wurtzite BeO (P63mc) / r2SCAN meta-GGA / static permittivity 7.0; vs experiment: static permittivity = 7.35 (293 K, dielectric measurement at 2 MHz)
cristobalite-like boron orthophosphate / DFT (PBE) / static permittivity 5.0
alpha-aluminium oxide / B3LYP / static permittivity 10.6; vs experiment: static permittivity = 9.8 (corundum, possibly at 500 C)
h-yttrium indate / r2SCAN meta-GGA / static permittivity 12.6; vs experiment: static permittivity = 10 (hexagonal, 298 K, impedance analysis)
manganese niobium oxide (Mn4Nb2O9) (P-3c1, #165) / HSE06+D3 (remark: D3 may have made this false) / static permittivity 17.4; vs experiment: static permittivity = 16 (ordered corundum-type, ceramic, at microwave frequencies)
SmScO3 (Pnma) / HSE06 hybrid DFT / static permittivity 23.4; vs experiment: static permittivity = 18 (perovskite, single crystal)
sillenite Bi12GeO20 / DFT-LDA / static permittivity 31.6; vs experiment: static permittivity = 38 (point group 23, single crystal)
chalcostibite CuSbS2 (Pnma) / DFT (PBEsol) / static permittivity 29.6; vs experiment: static permittivity = 100 (295 K, at 10 GHz, along chain axis)
rock-salt calcium sulphide (Fm-3m, #225) / DFT (PBEsol) / static permittivity 11.7; vs experiment: static permittivity = 9.3
BiTeI (bismuth telluride iodide) (P3m1, #156) / DFT (PBE) / static permittivity 22.7
grossular (Al2Ca3Si3O12) / DFT (PBE) / static permittivity 9.7; vs experiment: static permittivity = 8.53 (grossular, 298 K)
olivine LMP / r2SCAN+U, with HSE06's ε∞ / static permittivity 9.3
cubic aluminium phosphide / revPBE / static permittivity 10.3; vs experiment: static permittivity = 9.8 (zincblende, 298 K)
chalcopyrite-type zinc silicon diphosphide / r2SCAN meta-GGA / static permittivity 11.2; vs experiment: static permittivity = 11.2
B1 rubidium chloride / PBE0 / static permittivity 5.4; vs experiment: static permittivity = 4.92 (NaCl type)
Sr2Nb2O7 (strontium pyroniobate) (Cmc21, #36) / B3LYP / static permittivity 63.5; vs experiment: static permittivity = 42 (at 100 kHz)
Be2BO4H (Pbca, #61) / r2SCAN0 / static permittivity 4.5
Ba3NiTa2O9 (barium nickel tantalate) (P-3m1, #164) / DFT (PBEsol) / static permittivity 27.0; vs experiment: static permittivity = 23 (perovskite, ceramic, microwave frequency)
fluorite CdF2 (Fm-3m) / DFT-LDA / static permittivity 7.9; vs experiment: static permittivity = 8.33 (300 K, 100 kHz to 10 MHz)
β-dimagnesium silicide / r2SCAN+D3 / static permittivity 19.1; vs experiment: static permittivity = 20 (300 K, quoted from Madelung's handbook)
Bi2O2Se (I4/mmm) / DFT (PBEsol) / static permittivity 142.0; vs experiment: static permittivity = 510 (in the basal plane, oscillator fit to far-infrared reflectivity)
pyrite iron disulphide / revPBE+D3 / static permittivity 25.8; vs experiment: static permittivity = 24.11
Li2GeO3 (lithium metagermanate) (Cmc21, #36) / r2SCANh / static permittivity 6.3; vs experiment: static permittivity = 9.5
chalcopyrite cadmium silicon diarsenide / r2SCAN meta-GGA / static permittivity 13.8